Simulation summary

According to DFT-PBE, PdPtGe2 (P4mm, No. 99) (input geometry: Pmm2, No. 25) has an average volume per atom of 16.5 Å^3/atom. According to DFT-PBE, TaNbCN (Cm, No. 8) (under 1.5 GPa) has an average volume per atom of 11.2 Å^3/atom. At the DFT-r2SCAN level, HfZrCN (P4/mmm, No. 123) shows a lowest zone-center optical phonon frequency (negative if imaginary) of 184.8 cm-1. According to PET-OMat-S+D3(BJ) (machine-learned potential), ordered Sc0.8In0.2N (I4/m, No. 87) has a second-order elastic constant C44 of 146.6 GPa, a Poisson's ratio ν_H in the Hill approximation of 0.218, a polycrystalline longitudinal sound velocity of 8.562 km/s, a polycrystalline shear wave velocity of 5.143 km/s and a Debye characteristic temperature from elastic data of 749.9 K. At the PBE+D3(BJ) level, ordered GaTe0.25Se0.5S0.25 (P3m1, No. 156) shows a lowest zone-center optical phonon frequency (negative if imaginary) of 20.80 cm-1. At the DFT-PBE level, RuNi2AgAl4 (R-3m, No. 166) ((0001)-plane biaxial strain: +3.6%) shows an ε_⊥ (normal to the (0001) plane) of -2.251 %. According to DFT-r2SCAN, KBiHf2O6 (Pmm2, No. 25) (+3% axial strain in the [010] direction) has a longest center-to-vertex distance in the Hf coordination polyhedron of 2.247 angstrom and a mean transverse normal strain of -0.762 %. At the DFT-PBEsol level, YSc2In3N6 (C2/m, No. 12) ((010)-plane biaxial strain: +1%) (remark: doubtful) shows a reciprocal of the direction-averaged inverse hole effective mass of 0.550 m_e. According to DFT-PBEsol, ordered Ga0.5Al0.5As0.5Sb0.5 (P3m1, No. 156) (under 4 GPa) has a dilatation ΔV/V of -5.663 %. According to non-SCC DFTB (tight binding), α-quartz SiO2 (+2% axial strain in the [11-20] direction) has a strain-induced change in total energy of 0.976 meV atom⁻¹ and a uniaxial tensile stress (negative in compression) of 1.298 GPa. According to DFT-PBEsol, soda niter (NaNO3) (under 2 GPa) (remark: doubtful) has a reciprocal of the direction-averaged inverse hole effective mass of 6.520 m_e. According to AM05, cubic perovskite BaZrO3 ((001)-plane biaxial strain: +1.5%) has an average volume per atom of 15.0 Å^3/atom. In experiments on unstrained BaZrO3 (Pm-3m), the volume is 14.73 Å³/atom (diffraction).